First-principles data

rev-vdW-DF2 run on face-centered cubic zirconium (remark: doubtful: it includes the strain energy of another functional's geometry) finished: energy per atom referenced to the P6/mmm structure = 41.92 meV/atom
DFT (PBE) run on MgFeCr₄O₈ (space group Imm2, no. 44), uniaxial strain ∥ [100]: -0.75% finished: first-shell Fe bond distance (max.) = 1.982 Å, average lateral strain = 0.253 %
DFT (PBEsol) run on Ag₃Cd₃Sn₂ (space group Pmm2, no. 25), under +2.25% shear between [001] and [100] finished: calculated VBM–CBM gap = 0.00 eV
DFT (PBE) run on ordered Zr₀.₅Ti₀.₅N (space group P4/mmm, no. 123) finished: density of states within about 0.2 eV of the Fermi energy = 0.431 states/eV per atom
DFT (r2SCAN) run on Na3PS2Se2 (space group Fmm2) finished: average volume per atom = 23.0 A^3/atom
DFT (LDA) run on InScMn₂O₆ (space group P3̄m1, no. 164), biaxially strained by -3.6% in the (0001) plane (remark: doubtful) finished: density of states within about 0.2 eV of the Fermi energy = 0.143 states/eV per atom, spin polarisation in the vicinity of the Fermi level = -16.06 %
AM05 run on rock-salt tin monosulfide (space group Fm3̄m, no. 225) finished: average volume per atom = 23.7 A^3/atom; vs experiment: volume = 24.39 Å³/atom (diffraction)
PET-OMat-S (machine-learned potential) run on TaNbN2 (space group P-3m1) finished: softest optical mode frequency at q = 0 (negative if unstable) = 102.6 cm⁻¹